* hexagonal WTaS<sub>4</sub> (space group No. 187), Sb-for-S substitution (SbS) (next to 3 W), substitution level 1/16: PBE+D3(BJ) substitution energy E<sub>sub</sub> 2.6 eV
* rhombohedral GeSb<sub>2</sub>Se<sub>2</sub>Te<sub>2</sub> (space group No. 160), two-dimensional (2D) nanosheet, number of layers: 2: rSCAN (remark: doubtful) E<sub>vac</sub> − E<sub>VBM</sub> 5.8 eV
* ZrCr2N3 (space group Fmmm), neutral Zr vacancy, 24-atom cell, from the pure elements: DFT (PBEsol) E<sub>f</sub> 4.6 eV
* vacancy-ordered double perovskite Rb2SnCl6 (space group Fm-3m): SevenNet-0 (machine-learned potential) enthalpy of formation -1.6 eV atom⁻¹ [experiment: formation enthalpy = -1529 kJ/mol (powder, 298 K, solution calorimetry)]
* orthorhombic Mg<sub>3</sub>Cd<sub>2</sub>Be<sub>3</sub>S<sub>8</sub> (space group No. 35): r2SCAN meta-GGA (remark: doubtful) hole eff. mass (directional harmonic avg.) 0.646 m0
* tetragonal ordered SbOBr<sub>0.5</sub>I<sub>0.5</sub> (space group No. 99): PET-OMat-S+D3(BJ) (machine-learned potential) mean atomic volume 21 Å3/atom
* orthorhombic TiTaNbMo<sub>3</sub> (space group No. 35), (010) facet, film 4.5 angstroms in thickness: DFT-LDA work function Φ 4.8 eV
* cubic ordered Sc<sub>0.75</sub>In<sub>0.25</sub>N (space group No. 221), neutral In vacancy (VIn), 32-site supercell: AM05 calculated gap between the highest occupied and lowest unoccupied levels 0.000 eV